HSE06 predicts that a (001) slab of Si (silicon) [#12] (H-terminated 17.4 Å slab) has a computed Eg (direct) of 1.733 eV. As measured, bulk Si (phase not stated) has a smallest direct gap of 3.4 eV (4 K).
HSE06@PBE gives the (100) surface of MgZnF4 [P-421m] (4.7 Å film) a computed Eg (direct) of 7.090 eV.
PBE0@PBE gives the (010) Cd2 Mg1 Te4 Zn1 surface [#8] (6.9 Å thick layer) a computed Eg (direct) of 3.089 eV.
PBE gives the (110) surface of chalcopyrite CuAlS2 [I-42d] (5.7 Å film) a computed Eg (direct) of 1.358 eV. In the lab, bulk CuAlS2 (chalcopyrite, I-42d) shows a band gap of 3.5 eV (direct).
PBE+D3(BJ) gives the (11-20) C3 Ge2 Si4 Sn1 surface [#156] (3.5 Å thick layer) a computed Eg (direct) of 0.807 eV.
GLLB-SC gives SnGeSe2 [Pmc21] a computed Eg (direct) of 1.523 eV.
PBE0@PBE gives the (11-20) Mg1 O2 Zn1 surface [#166] (9.0 Å thick layer) a computed Eg (direct) of 3.601 eV. As measured, Mg1 O2 Zn1 (alloy, P63mc) has a band gap of 4.5 eV (film).
r2SCAN gives a (0001) film of Ba3 Ga1 N3 (thickness t ≈ 8 Å (ordered-cell indices), Sc substitution at the outermost Ga sites) a computed Eg (direct) of 0.936 eV.
PBE predicts that the (111) cesium hexaiodostannate double perovskite surface (20.0 Å thick layer) (remark: doubtful: the gap is so narrow that the bands may be crossed or inverted) has a computed Eg (direct) of 0.090 eV.
r2SCAN predicts that the (010) Ga1 In1 S2 Te1 surface [#44] (15.0 Å thick layer) has a computed Eg (direct) of 2.168 eV.
PBE+D3(BJ) gives Cl4 K2 Mg1 [#139] a computed Eg (direct) of 5.118 eV.
HSEsol gives the (0001) surface of ilmenite-type ZnTiO3 [R-3] (13.8 Å film) a computed Eg (direct) of 4.880 eV. In experiments on bulk ZnTiO3 (R-3), the band gap is 3.1 eV.
r2SCAN+rVV10 gives Sc2Te3 [R-3m] a computed Eg (direct) of 1.255 eV.
HSE06@PBE predicts that the (001) surface of LiAlO2 [P41212] (9.4 Å film) has a computed Eg (direct) of 5.518 eV.
LDA predicts that the (110) α-copper indium diselenide surface (6.1 Å thick layer) has a computed Eg (direct) of 1.020 eV. Measurements on bulk CuInSe2 (tetragonal, I-42d) find a band gap of 1.01 eV (direct).
HSE06 gives GeSb2Te4 (GST124) [#160] (remark: doubtful: the step to a band edge, which was taken from another method's bands, may not hold here) a computed Eg (direct) of 0.345 eV.
PBE0@PBE predicts that a sheet of AlOF [Pmmn] (2 layers) has a computed Eg (direct) of 8.153 eV.
PBE predicts that the (0001) Al1 Ga1 O3 surface [#148] (4.5 Å thick layer) has a computed Eg (direct) of 2.657 eV. Experimentally, Al1 Ga1 O3 (alloy, R-3c) has a band gap of 6.45 eV (film, XPS energy-loss onset).
rev-vdW-DF2 predicts that a sheet of Ge3 S1 Se1 Te1 [#156] (layer count 1) (remark: doubtful: the gap is so narrow that the bands may be crossed or inverted) has a computed Eg (direct) of 0.511 eV.
rSCAN gives the (110) zinc-blende magnesium selenide surface (4.2 Å thick layer) a computed Eg (direct) of 3.683 eV. Experiment gives bulk MgSe (zinc blende, F-43m) a band gap of 4.05 eV (300 K).
HSEsol gives the (100) surface of anatase TiO2 [I41/amd] (3.8 Å film) a computed Eg (direct) of 4.668 eV. In the lab, bulk TiO2 (anatase, I41/amd) shows a smallest direct gap of 3.5 eV.
LDA predicts that the (11-20) surface of akimotoite (MgSiO3) [R-3] (7.1 Å film) has a computed Eg (direct) of 3.573 eV. As measured, bulk MgSiO3 (enstatite, Pbca) has a band gap of 8.8 eV (300 K, normal-incidence specular reflectance).
HSE06 gives a sheet of MgCl2 (magnesium dichloride) [#51] (layer count 1) a computed Eg (direct) of 6.066 eV. In experiments on bulk MgCl2 (R-3m), the band gap is 9.2 eV.
LDA predicts that a sheet of Bi1 Sb1 Sn1 Te4 [#160] (layer count 1) has a computed Eg (direct) of 0.869 eV.
LDA (VWN) gives a sheet of 3R-tungsten disulphide (layer count 1) a computed Eg (direct) of 1.905 eV. As measured, bulk WS2 (3R, R3m) has a smallest direct gap of 2.06 eV (77 K, A exciton transition energy, exciton binding not added).
LDA gives the (11-20) C1 S1 Si1 Zn1 surface [#160] (9.9 Å thick layer) a computed Eg (direct) of 1.192 eV.
HSE06@PBE predicts that a (110) slab of zircon (ZrSiO4) (9.4 Å thick layer) has a computed Eg (direct) of 6.390 eV.
HSEsol gives the (100) Cd1 Mg1 Se5 Zn3 surface [#44] (6.1 Å thick layer) a computed Eg (direct) of 2.628 eV.
PBE predicts that the (010) surface of Au2O3 [Fdd2] (12.8 Å film) has a computed Eg (direct) of 0.268 eV.
PBEsol+D3(BJ) gives the (110) rutile germania surface [#136] (15.7 Å thick layer) a computed Eg (direct) of 1.291 eV. In the lab, bulk GeO2 (rutile, P42/mnm) shows a band gap of 4.68 eV.
HSE06@PBE predicts that the (11-20) K1 S2 Y1 surface [#166] (4.1 Å thick layer) has a computed Eg (direct) of 4.091 eV.
r2SCAN+rVV10 predicts that Pb1 Sb2 Te4 [#166] has a computed Eg (direct) of 0.324 eV.